Sn2GeSi5 in Cm, +1% uniaxial strain along [100] / MACE-MPA-0 (machine-learned potential) / atomic volume 24.3 A^3/atom
cubic CoLaO3 / GGA-PBEsol (remark: doubtful) / maximum site-projected spin moment 1.385 μB
rhombohedral PbSnSeTe in R3m / rev-vdW-DF2 / atomic volume 30.8 A^3/atom
rhombohedral ordered Si0.5Ge0.5 in R3m / GGA-PBE / theoretical Eg^dir 0.592 eV
monoclinic GeSiN2O in P21, +1.5% biaxial strain in the (100) plane, other dimensions held / revPBE+D3(BJ)-ATM / harmonic mean of the directional hole effective masses 1.991 mₑ / strain energy 4.026 meV per atom / avg. in-plane stress (+ = tension) 3.386 GPa
rocksalt SnSb / GGA-PBEsol / density ρ 7.073 g/cc / mean NN distance 3.045 Å / lattice parameter along the a axis 6.090 Å / mean Sb-site bond distance (CN = 6) 3.045 Å [measured: density 6.94 g/cm³ (B1), a = 6.13 Å (diffraction)]
Hf3TaS3Se5, sheet, +0.5% biaxial strain in its plane / r²SCAN / near-Fermi-level density of states (DOS, window half-width ≈ 0.2 eV) 0.281 states/eV per atom
tetragonal Pd2CaAs2 in I4/mmm / GGA-PBEsol / near-Fermi-level density of states (DOS, window half-width ≈ 0.2 eV) 0.392 states/eV per atom
Pb in Fm-3m / WC / atomic volume 30.8 A^3/atom [measured: volume 30.33 Å³/atom (diffraction)]
cubic LiSb2 in Pa-3 / GGA-PBE / formation energy per atom 0.08 eV atom⁻¹
tetragonal ordered Cd0.5Mg0.375Zn0.125Te in I-4m2, at 1.5 GPa / mBJ / harmonic mean of the directional hole effective masses 0.384 mₑ
orthorhombic ordered Zr0.5Ti0.5O2 in Pmn21, +1% uniaxial strain along [100] / GGA-PBE / atomic volume 19.3 A^3/atom
SrSc2HfO6 in Imm2, at 8 GPa / GGA-PBEsol / harmonic mean of the directional hole effective masses 1.120 mₑ
4H-SiC / PBE+D3(BJ) / low-frequency dielectric constant 10.4 [measured: static permittivity 10.2 (4H)]
baddeleyite-type TaNO / r²SCAN / electron effective mass m* 0.88 mₑ
tetragonal WNbO5 in I4mm / GGA-PBEsol / density ρ 4.622 g/cc / mean NN distance 1.873 Å / lattice parameter along the a axis 5.239 Å / c 9.339 Å / mean Nb-site bond distance (CN = 5) 1.929 Å
WMo4As4P in Cm, +2.4% biaxial strain in the (001) plane / DFT-LDA / atomic volume 15.9 A^3/atom
orthorhombic SnNiCu2 in Amm2 / revTPSS / theoretical energy gap 0.00 eV
monoclinic CuMgO2 in P21/m / mBJ / theoretical energy gap 0.00 eV
monoclinic Cd3SiGe2N6 in C2/m, on the lattice of Zn3SiGe2N6 / DFT-LDA (remark: doubtful) / harmonic mean of the directional hole effective masses 0.563 mₑ
orthorhombic AlCo in Pmm2, started as Pm / GGA-PBE / near-Fermi-level density of states (DOS, window half-width ≈ 0.2 eV) 0.741 states/eV per atom / DOS spin polarization near EF -39.17 % / maximum site-projected spin moment 1.263 μB / energy relative to the Pmm2 phase 0.07 meV per atom
ZrPtSe4, sheet / HSE / theoretical energy gap 0.80 eV
Zr5CN4 in R-3m / GGA-PBEsol / formation energy per atom -1.78 eV atom⁻¹
trigonal Sc2Cd2O5 in P-3m1, at 4 GPa / rev-vdW-DF2 / atomic volume 12.4 A^3/atom